First-principles data

We ran PBE on orthorhombic BCoNi in Ima2, No. 46 (remark: doubtful: it includes the strain energy of another functional's geometry) and found that its formation energy from the elements is -0.21 eV atom⁻¹.
We ran PBE on hexagonal AgCo2Pd in P-6m2, No. 187 and found that its average DOS within approximately ±0.4 eV of the Fermi level is 1.119 states/eV per atom, its degree of spin polarisation around EF is -73.19 % and its largest single-site spin moment (m_max) is 1.936 μB.
When rock-salt RbI in Fm-3m is calculated with MACE-MPA-0 (machine-learned potential), the mean atomic volume is 51.8 Å³/atom. Experimentally, it has a volume of 49.47 Å³/atom (diffraction).
We ran PBE on rhombohedral AlGa2O6Sc in R3, No. 146 (remark: doubtful: it includes the strain energy of another functional's geometry) and found that its formation energy from the elements is -2.47 eV atom⁻¹.